DFT results

| Formula | Space group | Case | Theory | Remark | Result | measured |
|---|---|---|---|---|---|---|
| rhombohedral Ag₂Li₂Ta₃NbO₁₂ | R3 | - | HSE06@PBE | - | calculated min. direct gap 4.077 eV | - |
| cubic HgFeAl₄Se₈ | F4̄3m | +2.25% biaxial strain in the (001) plane | PBEsol | - | net magnetic moment μ 0.3 μ_B/atom | - |
| tetragonal KNaFeF₄ | I4mm | at 12 GPa | PBEsol | - | volume 12 Å3/atom | - |
| InGaSe₂ | - | 2D sheet | PBE | doubtful | electron affinity (EA) 4.6 eV | - |
| 2H-tungsten diselenide | - | +3% uniaxial strain along [11-20] | LDA | - | volume 20 Å3/atom | unstrained WSe2 (P63/mmc): volume 20.15 Å³/atom (diffraction) |
| monoclinic ZrTiCl₈ | P2 | +1.5% biaxial strain in the (001) plane | r²SCAN+D3(BJ) | - | lattice constant a 6.162 Å; b-axis lattice constant 7.370 Å; lattice parameter c 6.179 Å; theoretical density 2.644 g/cm³; mean NN distance 2.326 Å; minimum distance from Ti to its nearest neighbors 2.180 Å | - |
| MnTe | R-3m | - | WC | - | density of states N(E) averaged over approximately E_F ± 0.4 eV 0.269 states/eV per atom; maximum site-projected spin moment 4.024 μB | MnTe (NiAs type, P63/mmc): ordered moment 5 μB (for Mn) |
| Ru2Ni | C2/m | -1.5% biaxial strain in the (001) plane, other dimensions held | PBE | - | density of states N(E) averaged over approximately E_F ± 0.2 eV 1.129 states/eV per atom | - |
| tetragonal Pb₂ZrSnO₆ | P4mm | - | PBE | - | average electron effective mass 0.35 mₑ | - |
| rhombohedral SrHfC₃N₆ | R3 | +1.5% shear strain between [0001] and [1-100] | PBE0@PBE | - | calculated min. direct gap 5.784 eV | - |
| orthorhombic Ti₂PdAu | Pmm2 | +0.75% uniaxial strain along [001] | PBE+SOC | - | density of states N(E) averaged over approximately E_F ± 0.2 eV 1.143 states/eV per atom; average electron speed at the Fermi level 2.575 10⁵ m/s | - |
| orthorhombic Pb₂SSe | Amm2 | - | LDA (VWN) | - | calculated min. direct gap 0.793 eV | PbS0.5Se0.5 (alloy, Fm-3m): band gap 0.33 eV (300 K) |
| rhombohedral SnSiGe₂ | R3m | - | LDA | - | lattice constant a 4.087 Å; lattice parameter c 40.18 Å; theoretical density 5.007 g/cm³; mean NN distance 2.458 Å; minimum distance from Ge to its nearest neighbors 2.373 Å; distance from germanium to the furthest atom in its first coordination sphere 2.625 Å | - |
| Mg2AgSn2 | I41/amd | - | PBEsol | - | density of states N(E) averaged over approximately E_F ± 0.2 eV 0.417 states/eV per atom | - |
| orthorhombic CoNi₃Si₈ | Cmmm | +3% uniaxial strain along [010] | PBEsol | - | lattice constant a 7.504 Å; b-axis lattice constant 10.99 Å; lattice parameter c 3.750 Å; theoretical density 4.938 g/cm³; mean NN distance 2.307 Å; minimum distance from Co to its nearest neighbors 2.294 Å | - |
| tetragonal AgCoAl | I4mm | +3% biaxial strain in the (001) plane | MACE-MPA-0 (machine-learned potential) | - | volume 14 Å3/atom | - |
| monoclinic MgSnO₂ | P2₁/m | -1% uniaxial strain along [010] | LAK | - | volume 17 Å3/atom | - |
| scheelite-type zirconium germanate | - | - | r2SCAN | - | incompressibility 228 GPa | bulk modulus 238 GPa (high-pressure angle-dispersive powder X-ray diffraction) |
| cubic ZnCd₃Te₄ | P4̄3m | - | PBE | - | volume 35 Å3/atom | - |
| orthorhombic RbNbSe₃ | Amm2 | - | SevenNet-l3i5 (machine-learned potential) | - | E_form -0.8 eV/atom | - |
| monoclinic CdSnSi₂O₇ | C2 | +1.5% biaxial strain in the (001) plane | PBE | - | distance from tin to the furthest atom in its first coordination sphere 2.124 Å; strain along the (001) plane normal -1.565 % | - |
| InAs (indium arsenide) | - | -2.4% biaxial strain in the (001) plane | r²SCAN+D3(BJ) | without LO-TO splitting | highest optical phonon frequency at Γ 224 1/cm | unstrained InAs (zinc blende, F-43m): highest zone-centre phonon 218.7 cm⁻¹ (300 K, micro-Raman backscattering) |
| SnGeSeTe | Pmn21 | +1.5% uniaxial strain along [100], other dimensions held | rev-vdW-DF2 | - | mean NN distance 2.777 Å; minimum distance from Sn to its nearest neighbors 2.975 Å; distance from tin to the furthest atom in its first coordination sphere 3.511 Å | - |
| trigonal CoPtCu | P3m1 | - | MACE-MPA-0 (machine-learned potential) | - | E_form 0.0 eV/atom | - |